Simulation summary

[PBEsol] NbGaPb₂O₆ in Amm2: theoretical electronic band gap = 2.08 eV
[HSE06@PBE] LuYLa₂O₆ in P3m1, at 3 GPa: theoretical electronic band gap = 5.60 eV
[HSE06@PBE] BaKI₃ in P4/mbm: theoretical electronic band gap = 4.17 eV
[PBE] HfZr3Se8 in I-42m: theoretical electronic band gap = 0.57 eV
[optB86b-vdW] ZnSn₂CuO₄ in P4mm, at 8 GPa: theoretical electronic band gap = 0.00 eV
[HSE06@PBE] Zn₂HgCd₃Te₆ in P3m1, at 1.5 GPa: theoretical electronic band gap = 1.08 eV
[PBEsol] Gd₂O₂Se in I4/mmm, on the lattice of Gd2O2Te: theoretical electronic band gap = 1.57 eV [experiment: unstrained Gd2O2Se (P-3m1): band gap 3.6 eV (powder)]
[HSEsol] ScSbSTe2, sheet: theoretical electronic band gap = 1.55 eV